Calculated properties

crystal & symmetry & case & functional & remark & result & experiment \\
\hline
MgCd4S2Se3 & Cm, No. 8 & point defect In_Cd (site 2 of 4), 1/12 substitution & r2SCAN+D3(BJ)-ATM & doubtful & energy of substitution 0.96 eV & - \\
Bi2Te3-type In2Te3 & - & - & r2SCAN+D3(BJ) & - & density of states within about 0.4 eV of the Fermi energy 0.300 states/eV per atom & - \\
L12 TiPt3 & Pm-3m, No. 221 & (311) slab, film thickness 3.5 Å & DFT (r2SCAN) & - & electron work function 4.77 eV & TiPt3 (Pm-3m): work function 5.02 eV (single crystal, (111) face, ultraviolet photoelectron spectroscopy) \\
rock-salt MgSe & Fm-3m & - & vdW-DF-cx & - & mean atomic volume 20.9 Å³ per atom & - \\
BaAlBO3F2 & P-62c, No. 190 & point defect P_O, 1/18 substitution & optPBE-vdW & doubtful: it includes the strain energy of another functional's geometry & energy of substitution 7.88 eV & - \\
YAgSe2 & P-421m & (001) surface, 12.8 Å film & rSCAN & doubtful: it includes the strain energy of another functional's geometry & surface energy σ 0.49 J/m² & - \\
MgAg2SnS4 & P-42m, No. 111 & - & HISS & - & calculated largest energy gap near the Fermi level 2.233 eV; calculated highest occupied to lowest unoccupied eigenvalue gap 2.233 eV & - \\
Y2Au3Zn4Al & C222, No. 21 & point defect Cd_Au (8-fold site), 1/9 substitution & DFT (r2SCAN) & - & cell parameter a 5.675 Å; length of lattice vector b 5.704 Å; unit-cell parameter c 11.75 Å; average distance from the impurity site to the 8 nearest atoms 2.758 Å; per-atom volume change ΔV/V_0 0.951 % & - \\